First-principles data

r2SCAN+rVV10 gives β-Sb2Te3 (space group C2/m, #12) a shear elastic modulus of 20.1 GPa, a Young's modulus of elasticity of 52.4 GPa, a Poisson's ratio of 0.31, a density ρ of 6.55 g/cc, a modulus of hydrostatic compression of 44.8 GPa and a Ranganathan–Ostoja-Starzewski anisotropy index of 11. As measured, Sb2Te3 (R-3m) has a shear modulus of 18 GPa (polycrystal, 300 K, resonant ultrasound), a Young's modulus of 45 GPa (polycrystal, 300 K, resonant ultrasound) and a density of 6.52 g/cm³. As measured, Sb2Te3 (alpha, rhombohedral, R-3m) has a bulk modulus of 36.1 GPa (powder, equation of state from earlier experiments).